## SrAgAs (P63/mmc)
HSE06 hybrid DFT results
calculated widest gap near the Fermi level: 0.394 eV
calculated gap between filled and empty levels: 0.394 eV

## GeSi5 (Cm)
GFN1-xTB (tight binding) results
calculated widest gap near the Fermi level: 0.363 eV
calculated gap between filled and empty levels: 0.363 eV

## ZnCaO2 (P3m1)
DFT (PBEsol) results
calculated widest gap near the Fermi level: 1.375 eV
calculated gap between filled and empty levels: 1.375 eV

## MoWSeTe3 (P3m1), neutral Te-site vacancy (site 2 of 3), calculated in a cell of 24 atoms
HSE06@PBE results
calculated widest gap near the Fermi level: 0.657 eV
calculated gap between filled and empty levels: 0.657 eV

## MoWS3Se, Sc-for-Mo substitution in a sheet, 25% Sc doping
DFT (PBEsol) results
remark: doubtful: the moment doesn't fit the electron count, so bands are partly filled on this k-mesh
calculated widest gap near the Fermi level: 1.052 eV
calculated gap between filled and empty levels: 0.000 eV

## ordered Mg0.25Zn0.75O (Pm)
PBE0@PBE results
calculated widest gap near the Fermi level: 3.871 eV
calculated gap between filled and empty levels: 3.871 eV
experimental value: Mg0.25Zn0.75O (alloy, P63mc): band gap 3.83 eV (film, optical absorption)

## GeSiO4 (Pc), Ga substituting for Si, 1 in 4
DFT-LDA results
calculated widest gap near the Fermi level: 4.190 eV
calculated gap between filled and empty levels: 0.000 eV

## CsAlO2 (Fd-3m), N substituting for O, 1 in 16
HSE06+D3(BJ) results
calculated widest gap near the Fermi level: 3.640 eV
calculated gap between filled and empty levels: 1.355 eV
net spin moment of the cell: 1 μB
largest spin moment on one atom: 0.566 μB

## 2H-MoTe2 (P63/mmc), neutral O interstitial, 24-atom cell
rev-vdW-DF2 results
calculated widest gap near the Fermi level: 0.420 eV
calculated gap between filled and empty levels: 0.420 eV
experimental value: undoped MoTe2 (2H, P63/mmc): band gap 1.0 eV (bulk, indirect)

## Cs2SiF6 (Fm-3m)
PBE+D3(BJ) results
calculated widest gap near the Fermi level: 7.189 eV
calculated gap between filled and empty levels: 7.189 eV

## ordered GaTe0.25Se0.75 (P3m1), S-for-Se substitution (site 2 of 3), substitution level 1/12
DFT (PBE) results
remark: doubtful
calculated widest gap near the Fermi level: 0.520 eV

## ZrHfBa2O6 (P4/mmm), neutral Li at an interstitial site, calculated in a cell of 30 atoms
DFT (PBEsol) results
calculated widest gap near the Fermi level: 3.391 eV
calculated gap between filled and empty levels: 0.000 eV